Formula  Symmetry  System  Method  Remark  Cell volume per atom [Å³ per atom]  experiment
GaIrMg  I4mm, no. 107  -  vdW-DF3-opt2  -  15  -
Zn3Cd2S2Se3  Imm2, no. 44  ε_biax = +1% in the (001) plane  CHGNet 0.3.0+D3(BJ) (machine-learned potential)  -  24  -
GeNb2GaSb2  P-4m2, no. 115  -  mBEEF  -  19  -
RuTi2B2  P4/mbm, no. 127  -  TPSS  -  11  -
SnBaK2I6  R3, no. 146  ε_[11-20] = -1.6%, uniaxial  MACE-MPA-0 (machine-learned potential)  -  50  -
diamond (carbon)  -  ε_biax = -1.5% in the (110) plane  r²SCAN  -  5  unstrained C (Fd-3m): volume = 5.67 Å³/atom (323 K, diffraction)
ordered In0.5Ga0.5P  P3m1, no. 156  at 1.5 GPa  GFN1-xTB (tight binding)  -  24  -
Ni2ZrAs2  P-3m1, no. 164  -  vdW-DF3-opt2  -  16  -
ZnAgCd2Ba  I4mm, no. 107  -  LDA  -  23  -
NiCo4  I4/m, no. 87  -  PET-OMat-S (machine-learned potential)  -  11  -
Ag2CdSe4  I41/a  -  r²SCAN  -  23  -
wolframite-type NiMoO4  P2/c  -  HSE  not the ground state  11  -
Hf2NbTiN4  Pmm2  -  SevenNet-0 (machine-learned potential)  -  11  -
AlZnCa  P4/nmm, no. 129  -  SCAN+rVV10  -  22  -
InBa2O3Cl  P4/nmm, no. 129  -  GGA-PBEsol  -  19  -
CuLuSe2  R-3m, no. 166  -  r²SCAN  -  27  -
Ca2KRbAs2  P4mm, no. 99  -  r²SCAN  -  34  -
chalcopyrite CuBS2  -  -  PET-OMAD-S (machine-learned potential)  -  14  -
AlGa3As2Sb2  Pmm2, no. 25  ε_biax = +0.8% in the (100) plane  TM  -  26  -
TiAg2ZnS4  I-4, no. 82  -  GGA-PBEsol  -  21  -
ordered Ge0.125Si0.875  P3m1, no. 156  ε_biax = -0.5% in the (10-10) plane  GFN1-xTB (tight binding)  -  22  -
ordered Si0.125Ge0.875  P-4m2, no. 115  -  HISS  -  22  -
Rh2LiSi2  P4/mbm  -  r²SCAN  -  13  -
NbAuAl  I4mm  -  r²SCAN  -  17  -